DFT (LDA) gives the (0001) facet of α-rhodium(III) oxide (film thickness 6.9 Å) (remark: doubtful: it includes the strain energy of another functional's geometry) a surface energy of 1.83 J/m².
RPBE gives Al6Cu2Ru (P-3m1) (remark: doubtful: it includes the strain energy of another functional's geometry) a formation energy of -0.22 eV per atom.
DFT-PBEsol gives a neutral Sc vacancy defect (Vac_Sc) (site 3 of 3) in InSc6N7 (C2/m) (42-site supercell, all Δμ = 0 relative to the elemental phases) a defect formation enthalpy ΔHf of 9.58 eV.
PBE+D3(BJ) gives the (11-20) facet of ordered Cs0.5Rb0.5H (R-3m) (film thickness 8.8 Å) a surface energy of 0.32 J/m².
PBE0 gives B1 cesium bromide a theoretical largest spacing between adjacent energy levels near the Fermi level of 6.247 eV and a theoretical electronic gap between occupied and empty levels of 6.247 eV. As measured, CsBr (Pm-3m) has a band gap of 7.3 eV.
DFT-PBE gives a neutral Al vacancy defect (Vac_Al) (next to 1 In and 3 Se) in a sheet of ordered Al0.5In0.25Ga0.25Se (32-site supercell) an out-of-plane distance between the outermost atoms of 5.203 Å, an average outward breathing displacement of the defect's nearest neighbours of -0.546 Å and a largest atomic shift in the host crystal of 1.207 Å.
DFT-r2SCAN predicts that the (010) surface of FeNiB2 (Pmc21) (7.8 Å film) has a density of states within about 0.2 eV of the Fermi energy of 0.313 states/eV per atom, a spin polarization near the Fermi level of -25.21 % and a maximum local spin moment of 1.891 Bohr magnetons.
DFT-PBE predicts that titanium dioxide(B) (C2/m) has a formation energy of -3.07 eV per atom. Measurements on TiO2 (phase not stated) find a formation enthalpy of -944.7 kJ/mol (298 K).
DFT-r2SCAN predicts that substitutional Mo on the Sb site (Mo_Sb) in BSbO4 (I41/amd) (Mo doping level: 12.5%) has a unit cell dimension a of 6.242 Å, a unit-cell parameter c of 5.524 Å, an average bond length at the dopant site (8 nearest neighbors) of 2.063 Å and a per-atom volume change ΔV/V0 of -0.183 %.
DFT-r2SCAN predicts that a neutral Si vacancy defect (Vac_Si) (site 1 of 3) in Co3Ru2Si5 (P4/mmm) (40-site supercell, all Δμ = 0 relative to the elemental phases) (remark: doubtful: it includes the strain energy of another functional's geometry) has a defect formation enthalpy ΔHf of -0.83 eV.
WC gives a neutral Lu-on-Au antisite defect (Lu_Au) in B2 AuLu (Pm-3m) (32-site supercell) a density of states within about 0.4 eV of the Fermi energy of 0.621 states/eV per atom.
DFT-PBEsol predicts that Ag (Fm-3m) has a unit cell dimension a of 4.051 Å, a ρ_calc of 10.78 g/cm³, an average distance from each atom to its closest neighbor of 2.865 Å and an average distance d_avg from Ag to the 12 nearest atoms of 2.865 Å. As measured, it has a = 4.092 Å (polycrystal, X-ray diffraction) and a density of 10.49 g/cm³ (at STP).
revPBE gives AlIn2Sc3N6 (C2/m) an average electron effective mass of 0.53 m_e.
DFT-r2SCAN gives a neutral Sn-on-Si antisite defect (Sn_Si) in ordered Sn0.5Ge0.25Si0.25 (R3m) (28-site supercell, all Δμ = 0 relative to the elemental phases) (remark: doubtful: it includes the strain energy of another functional's geometry) a defect formation enthalpy ΔHf of -0.32 eV.
DFT-PBE gives ordered Al0.2In0.4Ga0.4P0.6As0.4 (Cm) an average distance d_avg from In to the 4 nearest atoms of 2.594 Å and an average distance d_avg from Al to the 4 nearest atoms of 2.455 Å.
rev-vdW-DF2 gives a slab cut parallel to the (010) plane of Sn8AuPd (thickness ≈ 12 Å, indices referred to the ordered cell, In substituted for the outermost Sn) a vacuum work function of 4.17 eV.
DFT-PBEsol predicts that Ni4Co2Fe (R-3m) has a mean atomic volume of 10.5 Å3/atom.
HSE06@PBE gives the (0001) facet of phenacite-type germanium nitride (film thickness 4.6 Å) a theoretical bandgap of 1.55 eV.
DFT-PBEsol gives a neutral Mo interstitial in MoO3 (Pm-3m) (32-atom cell) a largest atomic shift in the host crystal of 0.174 Å.
DFT-PBE gives the (001) surface of LuTaO4 (P2/c) (7.9 Å film) an electron affinity χ of 3.07 eV.
DFT-r2SCAN predicts that Ba3SrAl2Nb2O12 (I4mm) has a mixing enthalpy with respect to P4/mmm Sr2AlNbO6 and P4/mmm Ba2AlNbO6 of 2.675 meV/atom.
DFT-PBE gives Mg2BiVO6 (Pnma) a unit cell dimension a of 12.42 Å, a lattice parameter b of 5.508 Å and a unit-cell parameter c of 7.991 Å.
HSE06@PBE predicts that the (10-10) facet of 2H-silicon carbide (P63mc) (hydrogen-terminated film, 5.4 Å thick) has a theoretical lowest direct band-gap energy E_dir of 4.557 eV. In experiments on bulk SiC (cubic, F-43m), the smallest direct gap is 6.0 eV (300 K).
DFT-r2SCAN predicts that Al3YF12 (Im-3m) (remark: doubtful) has a hole effective mass (harmonic mean over directions) of 4.565 m_e and a mixing enthalpy with respect to Pm-3m YF3 and Pm-3m AlF3 of 68.10 meV/atom.